With GGA-PBE, we obtain for NbTi2TaSi4 (Pmmm, no. 47) (at 16 gigapascals) a volume of 14.0 Å³/atom.

With SevenNet-0 (machine-learned potential), we obtain for Hf2ZrSiO8 (Pmm2, no. 25) a volume of 10.8 Å³/atom.

Calculations on Co9S8 (Fm-3m) (-2% biaxial strain in the (001) plane) with GGA-PBEsol yield a volume of 12.9 Å³/atom. As measured, unstrained Co9S8 (Fm-3m) has a volume of 14.39 Å³/atom (diffraction).

Calculations on Sr3ReH7 (P63/mmc, no. 194) (+1.5% [0001] uniaxial strain) with MACE-MPA-0 (machine-learned potential) yield a volume of 15.5 Å³/atom.